DFT results

Crystal  Space group  System  Functional  Remark  Result  observed
Be2Ni3  P4/mmm  -  PBEsol  -  calculated bandgap energy 0.00 eV  -
BaLaMgO6Sb  Pc  -  r2SCAN  -  magnetic moment 0.00 μB/atom  -
(NH4)2ThW6(S2)6(S6)S2Br14  R-3  (0001) surface, against: water  band alignment (HSE06, as a correction to r2SCAN+rVV10)  -  HER driving force of conduction-band electrons at pH 7 from HSE06 1.92 eV; HSE06 driving force for water oxidation at pH 7 -0.06 eV; limiting driving force for water splitting at pH 7 (HSE06) -0.06 eV  -
GeSi5Ti3  C2  -  r2SCAN  -  G-modulus 124 GPa; E-modulus 290 GPa  -
In2MgTe4  Pmn2_1  -  r2SCAN+rVV10  -  magnetic moment 0.00 μB/atom  -
Hf2N6W3  P6_3/mcm  -  r2SCAN  -  magnetic moment 0.00 μB/atom  -
BiNaO6Ti2(111) surface  I4mm  -  r2SCAN  -  surface formation energy 1.01 J/m2  -
CuInSe2  P-4m2  -  r2SCAN+rVV10  -  volume per atom 24.2 A^3/atom  CuInSe2 (I-42d): volume 24.24 Å³/atom (diffraction)
LiScCuAl  F-43m  (111) surface  r2SCAN  -  surface formation energy 1.41 J/m2  -
Ca4HfO12Ti3  P2_1/c  -  HSE06  -  volume per atom 11.5 A^3/atom  -
ScTc4Ti2(10-17) surface  R-3m  -  r2SCAN  -  work function 4.47 eV  -
Ge2Na4Se  Imma  NM calculation  r2SCAN  -  ΔE_f -0.62 eV/atom  -
CeMgO8V2  C2/m  -  HSE06  -  calculated minimum direct energy gap 3.68 eV; density ρ 3.96 g/cc  -
CuAl2O3(OH)  P21/m  scheme: MBD-FI, parts: layers  HSE06+TS (on r2SCAN+D4's structures)  -  exfoliation energy from HSE06 with the Tkatchenko–Scheffler correction 144.6 meV Å⁻²  -
Cd3InLiS5(001) surface  Pm  against: CdS  r2SCAN+rVV10  -  ionization potential (semilocal DFT) 6.78 eV; semilocal EA 5.27 eV  -
As2PaY  P6_3/mmc  -  r2SCAN  -  calculated bandgap energy 0.00 eV  -
MoNb2SiTe6  Pnma  -  optB86b-vdW  -  magnetic moment 0.00 μB/atom  -
Ag9Li2Te2  P-4m2  -  r2SCAN  -  magnetic moment 0.00 μB/atom  -
Ca4PrTb3Al4Te16  P1  -  r2SCAN+rVV10  -  volume per atom 35.4 A^3/atom  -
Al2S2Te(110) surface  I4_1md  -  r2SCAN  -  r2SCAN molecular adsorption energy of NH3 -1.70 eV  -
AcInPd(101) surface  Pnma  -  RPBE  -  E_ad of C using RPBE 2.99 eV; ΔE_CH3* (RPBE) 0.49 eV; RPBE ΔΔE_ads (C − CH3) 2.50 eV  -
Bi2Ca2O7  Pnma  -  r2SCAN  no self-trapped carrier was found  electron self-trapping energy 0.00 eV  -
Pt8Cu3Ag5  R-3m  -  r2SCAN+rVV10  -  ΔE_f -0.12 eV/atom  -
cristobalite-type AsBO4  -  neutral vacancy on the oxygen sublattice (V_O)  r2SCAN  -  total magnetic moment difference (cell with one vacancy minus perfect cell) 0.00 μ_B  -
Ba8Ge19WSi12O72  Pm  -  r2SCAN  -  density ρ 4.53 g/cc; decomposition energy (negative if stable) 38 meV atom⁻¹; atomisation energy per atom 5.63 eV/atom  -
Ir8Na7O24  R3  -  r2SCAN  -  ΔE_f -1.12 eV/atom  -
cubic InN(331) surface  -  -  r2SCAN  -  surface formation energy 1.83 J/m2  -
Sr4Ca2Hf3O10S2  P21/c  -  DD-r2SCANH with spin-orbit coupling  -  calculated bandgap energy 4.97 eV  -
Al8K7NO15Sr(01-1) surface  P-1  -  r2SCAN  -  surface formation energy 1.12 J/m2  -
Li3Hf9Ni3Pd5PtAl3Sn6  Cm  -  r2SCAN  -  compression modulus 133 GPa  -
NbRb3S3Te  P1  -  r2SCAN+rVV10  -  density ρ 3.48 g/cc; decomposition energy (negative if stable) 28 meV atom⁻¹; atomisation energy per atom 3.96 eV/atom  -
Ag6GeO4(SO4)  I41/amd  interstitial H  the study of a defect (r2SCAN, against HSE06's band edges)  -  defect formation energy at mid-gap under the most favorable growth conditions 0.92 eV  -